First-principles data

With GGA-PBEsol, we obtain for BiMgRbCl6 (P312, #149) a volume of 31.7 A^3/atom.

With r2SCAN meta-GGA, we obtain for RuFeSrO6 (P312, #149) a volume of 13.1 A^3/atom.

With optPBE-vdW, we obtain for Ag4Ni (Immm, #71) a volume of 16.6 A^3/atom.

With DFT-LDA, we obtain for TiS2 (R-3m, #166) (at a pressure of 1 GPa) a volume of 18.8 A^3/atom. In the lab, TiS2 (C2/m) at ambient pressure shows a volume of 39.12 Å³/atom (diffraction).